DFT results

La2RhPtGa6 (Amm2, orthorhombic) | DFT-r2SCAN | volume 19.9 Å³/atom
SrZn3Ag2 (P6/mmm, hexagonal) | DFT-r2SCAN | volume 19.6 Å³/atom
fcc Zn | vdW-DF3-opt2 | volume 14.5 Å³/atom; vs lab value: Zn (P63/mmc): volume = 15.21 Å³/atom (diffraction)
MgCuO2 (Cmme), -1.5% uniaxial strain along [010] | DFT-PBEsol | volume 9.3 Å³/atom
Zr3C (C2/m, monoclinic) | DFT-r2SCAN | volume 19.3 Å³/atom
Ba2InO3F (P4/nmm, tetragonal), -1% equibiaxial strain in (001) | DFT-PBEsol | volume 16.9 Å³/atom
PdPtTe2 (C2/m, monoclinic) | DFT-PBEsol | volume 21.2 Å³/atom
V2CuGa (P4/mmm) | DFT-PBEsol | volume 12.7 Å³/atom
BaHfP2 (C2/m, monoclinic) | TM | volume 23.9 Å³/atom
Sr2Co2OSe2F2 (I4/mmm), at 12 GPa | DFT-PBEsol | volume 13.5 Å³/atom
BaGa6 (P4/mmm, tetragonal) | DFT-PBEsol | volume 21.5 Å³/atom
ScNbFe4 (F-43m, cubic) | DFT-PBEsol | volume 13.0 Å³/atom
Y3Fe2Mg (P4/mmm, tetragonal) | PET-OMat-S (machine-learned potential) | volume 21.8 Å³/atom
TiNb5Fe4Pd2 (I4/mmm, tetragonal) | DFT-PBEsol | volume 14.2 Å³/atom
BaPtCd (Cmcm, orthorhombic) | BEEF-vdW | volume 30.0 Å³/atom
Ga4PBiSb2 (Pmm2, orthorhombic) | DFT-r2SCAN | volume 27.2 Å³/atom